DFT results

| Formula | Symmetry | Case | lab value | Method | Remark | Computed direct gap Eg^dir [eV] |
|---|---|---|---|---|---|---|
| SrIn2O4 | Pnma | on the r2SCAN structure | band gap 3.6 eV (tunnel structure) | HSE06 | - | 3.52 |
| alpha-SrAl₂O₄ | - | - | optical gap 6.5 eV (onset of fundamental absorption in VUV spectra) | HSEsol | - | 6.04 |
| perite PbBiO₂Cl | - | r2SCAN-optimized structure | optical gap 2.45 eV (at an unstated temperature, by diffuse reflectance, on a powder) | G₀W₀@HSE06 | - | 3.77 |
| NaInSe₂ | R-3m, no. 166 | - | - | B3LYP | - | 2.14 |
| Cs₃Nb₂AsSe₁₁ | Cc, no. 9 | - | - | r2SCANh | - | 2.11 |
| BaCuSeF | P4/nmm, no. 129 | - | band gap 3.0 eV (optical measurement) | r2SCAN | - | 1.72 |
| beta-K₃AlF₆ | - | - | - | r2SCANh | - | 8.66 |
| K2Hg3Sn2S8 | Aea2 | on the r2SCAN+rVV10 structure | - | HSE06 with spin-orbit coupling | - | 2.89 |
| Ca3Ga3TaSi2O14 | P321 | - | - | B3LYP | - | 6.16 |
| CsErZnSe3 | Cmcm | on the r2SCAN+rVV10 structure | optical gap 2.56 eV (for the face normal to the 10.9 Å axis, at an unstated temperature, by optical absorption, on a single crystal) | PBE0 | 4f levels left out | 3.81 |
| defect chalcopyrite ZnGa₂S₄ | - | - | - | MS2 | - | 2.85 |
| LiCa3OsO6 | R-3c | - | - | HSE06 | - | 2.73 |
| scheelite CaWO₄ | - | r2SCAN-optimized structure | - | DD-RSH-CAM with spin-orbit coupling | - | 7.30 |
| CoP₂ | P2₁/c, no. 14 | r2SCAN-optimized structure | band gap 0.34 eV (powder, temperature dependence of resistivity) | LC-ωPBE | - | 4.86 |
| 2MC-Sb₅O₇I | - | geometry optimized at the r²SCAN+rVV10 level | optical gap 3.3 eV (2MC, single crystal, 298 K, optical absorption edge) | LC-ωPBE | - | 8.39 |
| LiZnP | F-43m, no. 216 | r2SCAN-optimized structure | - | r2SCAN0 | - | 3.54 |